{"compound": "CdI2-type SiS2", "method": "r²SCAN+D3(BJ)", "cell volume per atom [Å3/atom]": 18.0, "experimental value": "SiS2 (I-42d): volume 21.34 Å³/atom (diffraction)"}
{"compound": "hexagonal Au2Pd3In", "space_group": "P-6m2", "method": "DFT (LDA)", "density of states within about 0.2 eV of the Fermi energy [states/eV per atom]": 1.183}
{"compound": "tetragonal NiInCu2", "space_group": "I-4m2", "method": "DFT-r2SCAN", "lowest Γ-point phonon frequency excluding acoustic modes (imaginary reported as negative) [cm^-1]": 128.0, "basal-plane resistivity due to electron-phonon scattering at room temperature [micro-ohm cm]": 6.542, "ρc (phonon-limited, 300 K) [micro-ohm cm]": 5.503, "e-ph coupling constant": 0.253, "mean free path of electrons at room temperature [nm]": 12.99}
{"compound": "TiS", "space_group": "P63/mmc", "system": "-2.4% uniaxial strain along [1-100]", "method": "PET-MAD-S 1.6 (machine-learned potential)", "cell volume per atom [Å3/atom]": 14.7, "experimental value": "unstrained TiS (P63/mmc): volume 15.18 Å³/atom (diffraction)"}
{"compound": "tetragonal MgAg2SnSe4", "space_group": "I-42m", "method": "DFT-PBEsol", "second-order elastic constant C44 [GPa]": 18.60, "Poisson's ratio from the Hill-averaged bulk and shear moduli": 0.386, "polycrystalline longitudinal sound velocity [km/s]": 3.620, "speed of sound (shear waves, polycrystal) [km/s]": 1.560, "Debye temperature from elastic constants [K]": 175.4}
{"compound": "B19 TiPd", "space_group": "Pmma", "system": "under +1.12% shear between [001] and [100]", "method": "DFT-HSE06", "remark": "without LO-TO splitting", "highest phonon wavenumber at q = 0 (without LO–TO splitting) [cm^-1]": 246}
{"compound": "trigonal Mg2CdZn3S6", "space_group": "P3m1", "method": "optB86b-vdW", "cell volume per atom [Å3/atom]": 21.6}
{"compound": "tetragonal CuO", "space_group": "P4_2/mmc", "method": "WC", "remark": "doubtful: it includes the strain energy of another functional's geometry", "ΔHf [eV/atom]": -0.60, "experimental value": "CuO (C2/c): formation enthalpy -157 kJ/mol (298 K)"}
{"compound": "rhombohedral Ag3AuSe2", "space_group": "R32", "system": "[11-20] axis strained uniaxially by +1%", "method": "r²SCAN+SOC", "cell volume per atom [Å3/atom]": 22.3, "experimental value": "unstrained Ag3AuSe2 (I4132): volume 20.52 Å³/atom (diffraction)"}
{"compound": "tetragonal TiCo2Al3", "space_group": "P4/mmm", "method": "rSCAN", "density of states within about 0.2 eV of the Fermi energy [states/eV per atom]": 0.481}
{"compound": "tetragonal PbAgO2", "space_group": "P4/mmm", "method": "DFT-PBEsol", "remark": "without LO-TO splitting", "highest phonon wavenumber at q = 0 (without LO–TO splitting) [cm^-1]": 533}
{"compound": "tetragonal ZrAu4Zn3", "space_group": "P4/mmm", "method": "DFT-HSE06", "remark": "doubtful: it includes the strain energy of another functional's geometry", "ΔHf [eV/atom]": -0.32}
{"compound": "tetragonal Li2BaSnO4", "space_group": "I-42m", "method": "HSE06+BSE", "index of refraction at 589 nm (excitons included)": 2.020}
{"compound": "orthorhombic B2NP", "space_group": "Pmn2_1", "method": "GFN1-xTB (tight binding)", "cell volume per atom [Å3/atom]": 8.8}
{"compound": "trigonal Zr3Se2Te4", "space_group": "P-3m1", "method": "HSE06+D3(BJ)", "ΔHf [eV/atom]": -1.21}
{"compound": "MgZnC2N4", "space_group": "R-3m", "system": "1 + 1 superlattice", "method": "TASK", "computed electronic band gap [eV]": 4.08}